According to PBE, Sn3Ge3N8 (space group R-3m) has a shear modulus (Hill average) of 121.7 GPa, a Young's modulus (Hill average) of 297.0 GPa, an elastic constant C11 of 353.0 GPa, an elastic constant C12 of 91.72 GPa and an elastic constant C13 of 76.71 GPa. According to HSE03, CsCu2Br3 (space group Cmcm) has a calculated band gap of 3.19 eV. Measurements on it find an optical gap of 3.89 eV (powder, photoluminescence excitation peak at room temperature). According to PBEsol, cubic perovskite KTaO3 (under uniaxial strain of -1.5% in the [110] direction) has a density of 7.055 g/cm³, a mean distance to the nearest neighbour of 2.148 Å, a shortest distance from O to its first shell of neighbours of 1.987 Å, a longest distance from O to its first shell of neighbours of 1.998 Å and a mean transverse strain of 0.413 %. In experiments on unstrained KTaO3 (cubic perovskite, Pm-3m), the density is 7.022 g/cm³ (calculated from crystal structure). At the r2SCAN level, HfGeSi2O8 (space group P2) shows a density of 5.888 g/cm³ and a mean distance to the nearest neighbour of 1.812 Å. At the PBEsol level, Al8P7As (space group R3) (constrained to the Ga8P7As lattice) shows a hole mass (harmonic mean over directions) of 0.301 m_e. At the PBE level, Li6CdCl8 (space group Fm-3m) (remark: without LO-TO splitting) shows a highest zone-center phonon frequency of 371 cm⁻¹. According to r²SCAN+D3(BJ), Ga5P3Sb2 (space group R3m) has a calculated band gap of 0.00 eV. At the PBEsol level, MnAu2 (space group I4/mmm) shows a volume of 16.0 Å³ per atom. According to HSE06@PBE, a sheet of HfPtSSe3 (+2% biaxial strain in its plane) has a calculated smallest direct gap of 1.829 eV. According to MACE-MPA-0 (machine-learned potential), ZrVH3 (space group Cmcm) (remark: doubtful: it relaxed to a cell whose proportions differ from the given one's by over 8%) has a lowest optical phonon at the zone centre (negative if imaginary) of 96.24 cm⁻¹. According to LDA, hexagonal Gd2O3 (space group P-3m1) (+1.6% uniaxial strain along [0001]) has a largest spin moment on one atom of 6.877 μB. At the PET-OMAD-S (machine-learned potential) level, Sn3STe2 (space group P-3m1) shows a shear modulus (Hill average) of 23.12 GPa, a Young's modulus (Hill average) of 59.91 GPa, an elastic constant C11 of 79.82 GPa, an elastic constant C12 of 28.12 GPa, an elastic constant C13 of 41.14 GPa and an elastic constant C33 of 60.39 GPa. According to PBEsol, InLiO (space group P4/mmm) has a bulk modulus of 78 GPa. According to PBE+D3(BJ), SrBiCuSe3 (space group Cmcm) has a volume of 24.6 Å³ per atom. According to PBEsol, GaP (space group Fm-3m) (on the lattice of InP) has a calculated band gap of 0.00 eV. Experimentally, unstrained GaP (phase not stated) has a band gap of 2.25 eV (300 K, thermal band gap). According to LDA, NiAs-type CrSe (space group P63/mmc) (remark: not the ground state; doubtful: it includes the strain energy of another functional's geometry) has a formation energy of -0.18 eV per atom.